DFT results

[AM05] La2Al2Se3S (Pm): calculated E_g = 1.01 eV
[HISS] ordered PbGe0.5Si0.5 (I212121, #24): density of states within about 0.4 eV of the Fermi energy = 0.103 states/eV per atom
[HSE03] GaBP2 (R3m, #160), +3% [1-100] uniaxial strain: calculated smallest valence-to-conduction band gap at the same k-point = 1.560 eV
[HSE] Ir2CuZn (P4mm, #99), uniaxial strain ∥ [100]: +1.5%, transverse dimensions constant: density of states within about 0.2 eV of the Fermi energy = 0.470 states/eV per atom, mean Fermi speed = 4.897 10⁵ m/s, ΔE vs. the undeformed cell = 3.801 meV/atom, uniaxial stress (tension positive) = 5.929 GPa
[GGA-PBEsol] HfGe (Cmcm, #63): lowest optical phonon frequency at Γ (imaginary shown as negative) = 83.13 cm⁻¹
[HSE06+D3(BJ)] NbW2S4Te2 (Cm, #8), under 1.5 GPa: calculated E_g = 0.00 eV
[RPA@r2SCAN] NaHgBiF6 (P3, #143) (remark: doubtful: it includes the strain energy of another functional's geometry): formation energy = -2.28 eV/atom
[GGA-PBEsol] Mo3WO12 (Cm), -1.2% biaxial strain in the (001) plane (remark: doubtful): direction-averaged optical dielectric constant = 6.009, direction-averaged n(0) = 2.451
[r²SCAN] MgZrRu4 (F-43m, #216): lowest optical phonon frequency at Γ (imaginary shown as negative) = 57.69 cm⁻¹
[GGA-PBEsol] CsLiMnTe2 (I-4m2), -0.8% biaxial strain in the (001) plane (remark: not the ground state): calculated E_g = 0.43 eV
[optB88-vdW] Y3AuAl3Si2 (P-62m, #189): density of states within about 0.2 eV of the Fermi energy = 0.521 states/eV per atom
[r2SCAN+D3(BJ)-ATM] PtPdSe4 (C2/m, #12), ε_biax = +1.5% in the (100) plane, all other strains zero: density of states within about 0.2 eV of the Fermi energy = 0.304 states/eV per atom, ΔE vs. the undeformed cell = 6.236 meV/atom, average of the two in-plane principal stresses (tension taken as positive) = 3.150 GPa
[r²SCAN] Bi2WO6 (Aea2, #41), uniaxial strain ∥ [010]: -2.25%, transverse dimensions constant (remark: without LO-TO splitting): highest Γ-point phonon frequency = 996 cm⁻¹; vs observed: unstrained Bi2WO6 (orthorhombic Aurivillius, Pca21): highest zone-centre phonon = 816 cm⁻¹ (powder, 300 K, Raman)
[r2SCAN+rVV10] ZrSnO4 (I41md, #109): calculated smallest valence-to-conduction band gap at the same k-point = 3.064 eV
[r2SCAN0] Al2NP (Pmn21, #31), -1.5% biaxial strain parallel to (001): calculated E_g = 1.94 eV
[r²SCAN] TaPtZn2 (P4mm, #99): density of states within about 0.2 eV of the Fermi energy = 0.287 states/eV per atom, mean Fermi speed = 5.923 10⁵ m/s, isotropically averaged Drude plasma energy = 4.618 eV, ħω_p,ab = 4.504 eV, c-axis Drude plasma frequency = 4.839 eV, ⟨ρλ⟩ (orientational average) = 17.08 10⁻¹⁶ Ω m²
[SevenNet-0 (machine-learned potential)] A15 V3Ir (Pm-3n, #223), +3% [001] uniaxial strain: lowest optical phonon frequency at Γ (imaginary shown as negative) = 90.95 cm⁻¹
[r²SCAN] Sr4AsSbBr2 (P2/m, #10): mean interatomic distance between strontium and its 6 nearest neighbouring atoms = 3.283 angstrom
[GGA-PBEsol] ZrRhNiCu (Pmmm), +3% uniaxial strain along [001]: volume = 13.9 Å3/atom
[rVV10] SiSbSe3 (R-3, #148): volume = 27.2 Å3/atom
[r²SCAN] BaSr5SSe3Te2 (Cm, #8): volume = 33.5 Å3/atom
[HSE] NaLiAu2Pb2Te4 (P2), -2% uniaxial strain along [100]: longest Te bond length in the first coordination shell = 2.587 angstrom, strain averaged over the two transverse directions = 0.909 %
[r²SCAN] Sr7CaP4 (R3m): volume = 41.9 Å3/atom
[GGA-PBEsol] BaPdGe3 (I4mm, #107), under 0.5 GPa: volume = 21.0 Å3/atom
[LDA] V6MoRh (Cmmm): formation energy = -0.21 eV/atom
[AM05+SOC] Nb2BC (Amm2, #38), lattice fixed to that of V2BC: density of states within about 0.2 eV of the Fermi energy = 0.303 states/eV per atom
[GGA-PBEsol] SrCaMgPAs (Cmc21, #36): bulk modulus K = 46 GPa
[HSE12s] InGaNBi (P3m1, #156): density of states within about 0.2 eV of the Fermi energy = 0.179 states/eV per atom, Voigt–Reuss–Hill shear modulus = 14.60 GPa, Young's modulus (Voigt–Reuss–Hill average) = 38.77 GPa, elastic stiffness coefficient c11 = 109.3 GPa, elastic stiffness coefficient c12 = 38.89 GPa, elastic stiffness coefficient c13 = 5.38 GPa
[HISS] Ti6Ni4InGa (I4/mmm, #139): density of states within about 0.4 eV of the Fermi energy = 0.535 states/eV per atom, ΔE_mix vs. P4/mmm Ti3Ni2Ga and P4/mmm Ti3Ni2In = 9.052 meV/atom
[HSE] CaBePH (P3m1): calculated smallest valence-to-conduction band gap at the same k-point = 3.072 eV
[r²SCAN] Sn2Ge2S3Se (Cm, #8), +2% biaxial strain parallel to (001) (remark: doubtful: it relaxed to a cell whose proportions differ from the given one's by over 8%): lowest optical phonon frequency at Γ (imaginary shown as negative) = 52.44 cm⁻¹
[PET-OMat-S (machine-learned potential)] MgCd4Se2Te3 (R3m) (remark: without LO-TO splitting): highest Γ-point phonon frequency = 262 cm⁻¹